MoW$_2$ (No. 71) | DFT-PBEsol | average DOS within approximately ±0.2 eV of the Fermi level: 0.805 states/eV per atom | average Fermi velocity: 6.299 10⁵ m/s
ordered NaBr$_{0.5}$Cl$_{0.5}$ (No. 123) | DFT-PBE | electron band mass: 0.36 mₑ
beta-cristobalite-type GeO2 (I-42d) | DFT-PBEsol | lowest optical phonon frequency at Γ (imaginary shown as negative): 140.3 1/cm | average κ$_L$ at 300 K: 10.05 W/(m·K) | κ$_L$ (⊥ c, 300 K): 11.06 W/(m·K) | lattice thermal conductivity κ$_L$ along c at 300 K: 8.040 W/(m·K) | directionally averaged lattice thermal conductivity at 300 K without isotope scattering: 10.18 W/(m·K); vs observed: GeO2 (P42/mnm): thermal conductivity 52.9 W/(m K) (film, 1100 nm, along c, 300 K, time-domain thermoreflectance)
CoRuAl$_2$ (No. 123), (1,1) superlattice | DFT (r2SCAN) | V/N: 12 Å3/atom
rock-salt MgS (No. 225) | DFT (r2SCAN) | V/N: 18 Å3/atom; vs observed: volume 17.61 Å³/atom (diffraction)
rock-salt AgBr (Fm-3m), at 4 GPa | GW (G₀W₀@PBE) | calculated minimum direct band gap: 4.139 eV; vs observed: AgBr (phase not stated) at ambient pressure: smallest direct gap 4.44 eV (4.2 K, exciton peak plus binding energy, optical absorption)
ordered CdTe$_{0.25}$S$_{0.75}$ (No. 215) | PET-OMAD-S (machine-learned potential) | transverse acoustic velocity v$_T$ in polycrystalline form: 1.746 km s⁻¹ | θ$_D$ from elastic constants: 195.4 K
δ-Al3Ni2 (P-3m1) | DFT-PBE | V/N: 14 Å3/atom
face-centered cubic Al, at 15 GPa | PBE+D4 | average DOS within approximately ±0.2 eV of the Fermi level: 0.337 states/eV per atom | average Fermi velocity: 14.79 10⁵ m/s | direction-averaged Drude plasma frequency: 12.40 eV | ρ$_{0λ}$ averaged over transport directions: 5.194 10⁻¹⁶ Ω m²; vs observed: Al (Fm-3m) at ambient pressure: plasma energy 14.98 eV, product of resistivity and mean free path 7.6 10⁻¹⁶ Ω m² (single crystal, by Fuchs' model, residual resistivity against thickness)
Heusler ScPd$_2$Sn | WC | average DOS within approximately ±0.2 eV of the Fermi level: 0.485 states/eV per atom | average Fermi velocity: 4.922 10⁵ m/s
rock-salt SnS (No. 225) | PET-OMat-S (machine-learned potential) | V/N: 25 Å3/atom; vs observed: volume 24.39 Å³/atom (diffraction)
rock-salt BaS (No. 225) | revTPSS | V/N: 33 Å3/atom; vs observed: volume 32.58 Å³/atom (diffraction)